PBEsol run on ordered Ge0.25Si0.75 in Pmn2_1, (100) surface plane, hydrogen-terminated film, 5.8 Å thick finished: slab thickness between the outermost non-H nuclei = 3.871 Å, minimum interatomic distance excluding H atoms = 2.340 Å
r2SCAN run on fcc Pd, (001) surface plane, 5.9 Å thin film finished: surface energy σ = 1.8 J/m²; vs expt.: Pd (fcc, Fm-3m): mean surface energy 2.1 J/m²
SCAN run on InGaBAlP4 in Pm finished: electron effective mass = 0.46 m_0
PBE run on Ga2AlAs3 in P3m1, (11-20) surface, 10.2 Å film finished: IP = 5.1 eV
vdW-DF-C09 run on alpha-NiS, (10-10) surface plane, 11.8 Å thin film finished: calculated band gap Eg = 0.0 eV; vs expt.: bulk NiS (hexagonal NiAs-type, low-temperature phase, P63/mmc): band gap 0.15 eV (single crystal, optical reflectivity)
WC run on HfTiNbN3 in I4mm, neutral Nb-on-Ti antisite, 30-atom cell, from the pure elements (remark: doubtful: it includes the strain energy of another functional's geometry) finished: defect formation energy = 1.4 eV
r2SCAN run on W in Im-3m finished: volume = 16 Å^3/atom; vs expt.: volume 15.85 Å³/atom (diffraction)
r2SCAN run on WMoS2Se2 in Cm, 2D sheet, 3 layers thick finished: EA = 4.1 eV
PET-MAD-S 1.6 (machine-learned potential) run on Ag2CuSn in P21/m finished: bulk elastic modulus = 88 GPa
HSEsol run on stishovite (SiO2), (100) surface plane, 18.9 Å thin film finished: calculated band gap Eg = 6.5 eV; vs expt.: bulk SiO2 (P42/mnm): optical gap 8.75 eV (single crystal, 290 K, optical absorption threshold)
SevenNet-l3i5 (machine-learned potential) run on Nb6Fe7 in R-3m finished: volume = 14 Å^3/atom
PBE run on In4GaAs4Sb in Cm, neutral As-site vacancy (site 3 of 4), 30-atom cell, chemical potentials of the pure elements (remark: doubtful: it includes the strain energy of another functional's geometry) finished: defect formation energy = 2.0 eV
revPBE+D3 run on GeSSe, I substituting for Se in a sheet, 1 in 12 (remark: doubtful) finished: workfunction = 5.6 eV
PBE run on Ti5CN4 in R-3m, O substituting for N (site 2 of 2), 8.33% O finished: lattice parameter a = 3.021 Å, unit-cell edge length c = 37.03 Å, average distance from the dopant site to its 6 nearest neighbors = 2.241 Å, ΔV_atom/V_atom = 0.494 %
PBE run on GeBiSbTe4, As substituting for Te (next to 3 Bi and 3 Sb) in a sheet, 25% As finished: lattice parameter a = 4.173 Å, thickness excluding van der Waals radii = 10.80 Å, average distance from the dopant site to its 6 nearest neighbors = 2.983 Å, ΔA_atom/A_atom = -5.745 %
PET-MAD-S 1.6 (machine-learned potential) run on AcH2 in Fm-3m, N-on-H substitution, substituted fraction x = 1/32 finished: substitutional energy = -1.4 eV
r2SCAN+rVV10 run on PdCuSiGe3 in R3m (remark: doubtful: the cell and its end members may not have kept one structure) finished: alloy formation enthalpy from the R-3m parent compounds PdCuSi4 and PdCuGe4 = 17.24 meV atom⁻¹
PBE run on CaCd5O6 in C2/m, N substituting for O (next to 2 Ca and 4 Cd), 1 in 12 finished: calculated ε(lowest unoccupied) − ε(highest occupied) = 0.000 eV
HSE06 run on Al4P2AsSb in R3m, (11-20) surface, 6.1 Å film finished: calculated minimum direct band gap = 0.735 eV
r2SCAN+D3(BJ)-ATM run on elpasolite K2NaAlF6, (110) surface plane, 8.6 Å thin film finished: surface energy σ = 0.7 J/m²
PBEsol run on TiMoN2 in P-6m2 finished: volume = 11 Å^3/atom
PBE run on ZrGa3 in I4/mmm, (100) surface plane, 5.9 Å thin film finished: surface energy σ = 1.4 J/m²
PBE0+D3(BJ)-ATM run on AlCu2InO4 in P-3m1 finished: calculated widest band gap in the vicinity of the Fermi level = 2.762 eV, calculated ε(lowest unoccupied) − ε(highest occupied) = 2.762 eV
MS2 run on OsFe2NiB4 in Pm (remark: doubtful: it includes the strain energy of another functional's geometry) finished: ΔHf = -0.2 eV atom⁻¹